{"compound": "Ni3V2O8", "space_group": "Cmce", "system": "Hf substituting for V, 1 in 4", "method": "DFT-HSE06", "computed largest eigenvalue gap in the neighborhood of the Fermi level [eV]": 2.253, "computed HOMO-LUMO gap [eV]": 0.195, "total magnetization of the cell [Bohr magnetons]": 11, "maximum site-projected spin moment [Bohr magnetons]": 1.717, "experimental value": "undoped Ni3V2O8 (Kagome staircase, Cmce): band gap = 2.29 eV (single crystal, 300 K, optical absorption)"}